DFT results

At the GGA-PBEsol level, intermetallic MgTaRuAu (F-43m, No. 216) shows a volume of 16.1 Å³ per atom.
According to r²SCAN, ZrNbMo2Si2 (Pmn21) has a volume of 16.1 Å³ per atom.
According to r²SCAN, lanthanum vanadium boride (LaV2B2) (I4/mmm, No. 139) has a volume of 15.5 Å³ per atom.
According to r²SCAN, Ti4MoGeSi2 (Cmmm, No. 65) has a volume of 14.9 Å³ per atom.
Measurements on HgSe (F-43m) at ambient pressure find a volume of 27.98 Å³/atom (diffraction). At the PET-OMat-S (machine-learned potential) level, rocksalt HgSe (at 3 GPa) shows a volume of 23.3 Å³ per atom.
At the SCAN+rVV10 level, TaWSSe3 (P-3m1) (at 4 GPa) shows a volume of 19.3 Å³ per atom.
In experiments on Mn2O3 (Ia-3), the volume is 10.43 Å³/atom (diffraction). According to SevenNet-0 (machine-learned potential), post-perovskite Mn2O3 (Cmcm) has a volume of 10.0 Å³ per atom.
At the rSCAN level, BaSbO3 (C2/m, No. 12) shows a volume of 15.1 Å³ per atom.
According to r²SCAN, In2CN2O2 (P63/mmc) has a volume of 12.5 Å³ per atom.
As measured, VSe (P63/mmc) has a volume of 16.59 Å³/atom (diffraction). At the MACE-MPA-0 (machine-learned potential) level, vanadium selenide (VSe) (Cmcm, No. 63) (remark: doubtful) shows a volume of 17.9 Å³ per atom.
According to r²SCAN, Sc2MnTeO8 (Cmmm) (no spin) has a volume of 11.2 Å³ per atom.
At the HSE level, cadmium hafnium oxide (Cd6HfO8) (Fm-3m, No. 225) (at 2 GPa) shows a volume of 13.7 Å³ per atom.
According to r²SCAN, Sn3Pb3C4Ge2 (Pmm2, No. 25) has a volume of 21.3 Å³ per atom.
According to GGA-PBEsol, TaSiSe2 (P63/mmc) has a volume of 20.5 Å³ per atom.
According to r²SCAN, cadmium iodide (CdI3) (C2, No. 5) has a volume of 45.5 Å³ per atom.
Experimentally, CF4 (C2/c) has a volume of 13.32 Å³/atom (diffraction). According to PET-MAD-S 1.6+D3(BJ) (machine-learned potential), CF4 (Cmc21, No. 36) has a volume of 12.2 Å³ per atom.
In the lab, C10H20N6NiO8S2 (P-1) at ambient pressure shows a volume of 9.36 Å³/atom (293 K, diffraction). According to r2SCAN+D3(BJ), C10H20N6NiO8S2 (P-1, No. 2) (at 2 GPa) has a volume of 8.3 Å³ per atom.
At the MACE-MPA-0 (machine-learned potential) level, Mn5Os (Amm2) shows a volume of 11.6 Å³ per atom.
Experiment gives unstrained Ba2ZrO4 (I4/mmm) a volume of 17.16 Å³/atom (diffraction). At the OFR2 level, Ruddlesden-Popper Ba2ZrO4 (I4/mmm) (+2% uniaxial strain along [001]) shows a volume of 16.8 Å³ per atom.
According to PET-OMat-S+D3(BJ) (machine-learned potential), inverse perovskite Ti3InN has a volume of 14.3 Å³ per atom.
According to GGA-PBEsol, V3Al2 (P4/mbm) (at 10 GPa) has a volume of 13.3 Å³ per atom.
At the optB88-vdW level, infinite-layer SrCuO2 (P4/mmm) (at 8 GPa) shows a volume of 12.6 Å³ per atom.
According to PET-OMat-S (machine-learned potential), indium gallium aluminum arsenide (In2Ga3AlAs6) (P2, No. 3) has a volume of 25.6 Å³ per atom.
At the MACE-MPA-0+D3(BJ) (machine-learned potential) level, CBr4 (C2/c) (at 8 GPa) shows a volume of 22.6 Å³ per atom.
Measurements on NaHO (P21/m) find a volume of 10.98 Å³/atom (diffraction). According to SevenNet-0+D3(BJ) (machine-learned potential), monoclinic NaHO (P21/m, No. 11) has a volume of 10.1 Å³ per atom.
At the GGA-PBEsol level, Y3Sc3In2N8 (P2/m) shows a volume of 12.7 Å³ per atom.
According to r²SCAN, intermetallic La4Ag2PbGa (R-3m, No. 166) (+3.6% uniaxial strain along [11-20]) has a volume of 29.0 Å³ per atom.
According to r2SCAN+D3(BJ), C3H3N7S3 (P-1, No. 2) has a volume of 13.5 Å³ per atom.
According to PET-MAD-S 1.6+D3(BJ) (machine-learned potential), C12H4F4Cl2Se2 (P-1, No. 2) (-0.5% uniaxial strain along [010]) has a volume of 13.4 Å³ per atom.
At the r²SCAN level, W2CoAl3 (R-3m) (-3% biaxial strain in the (0001) plane) shows a volume of 12.9 Å³ per atom.
At the GGA-PBEsol level, scandium iron germanide (ScFe6Ge4) (R-3m, No. 166) (spins parallel) shows a volume of 12.6 Å³ per atom.
According to r²SCAN, magnesium tin zinc oxide (Mg3SnZn3O7) (R3m, No. 160) has a volume of 12.5 Å³ per atom.